First-principles data

RaCu₂S₂ (C2/m, #12) was studied in DFT-HSE06, where its calculated VBM–CBM gap equals 1.76 eV.

NC|Si2|CN at −3% strain with 20×10¹² holes per cm² was studied in our DFT code (LDA, charged gate), where its electric-field-induced band gap shift equals -1 meV, its applied gate voltage equals -5.59 V and its SiO₂-equivalent thickness of the total gate capacitance equals 1.63 nm.

Within r2SCAN+rVV10, the (001) surface of Y2CuO2Cl3 (P21/m) (another cut) is found to have a specific surface energy of 0.40 J/m².

Within DFT-r2SCAN, CsPd₅Pb₃ (P4/mmm, #123) is found to have a net spin moment of 0.00 μ_B/atom.

Mn₅Fe₁₃Ga₇Ge₃ (Pmm2, #25) was studied in DFT-r2SCAN, where its net spin moment equals 1.72 μ_B/atom.

a crystal of BAs grown at anion share 0.6 and a temperature of 725 °C, with beryllium doping of 10^19.67 per cm³ was studied in VASP (PBEsol), where its decimal logarithm of the hole number density per cubic centimetre equals 19.67, its acceptor binding energy equals 0.0454 eV and its dopant supersaturation equals 0.0721 eV.

Within r2SCAN+rVV10, Cd2(PO4)(OH) (P-1) (gap: HSE06, wavelength: 589, thickness: 500) is found to have a calculated EP at the smallest direct gap of 0.00 eV.

Within r2SCAN+rVV10, YAgTe2 (Pnma) is found to have a mean atomic volume of 30.3 Å3/atom.

BeCo₂O₄ (P3̄m1, #164) was studied in DFT-HSE06, where its calculated VBM–CBM gap equals 3.46 eV.

The (100) surface plane of PbGeS₂ (P1̄, #2) was studied in r2SCAN+rVV10, where its specific surface energy equals 0.31 J/m².

Within r2SCAN+rVV10, the (211) surface plane of Sc₃AlH (Pm3̄m, #221) is found to have a specific surface energy of 1.52 J/m².

Within a hybrid's calculation of manganese's light (HSE06 ΔSCF on r2SCAN+U's structure, scaled to measurement), SrCaZnF6 (Cmc21) (ion: Mn2+, site: Ca) is found to have a Mn²⁺ photoluminescence (PL) energy of 2.36 eV.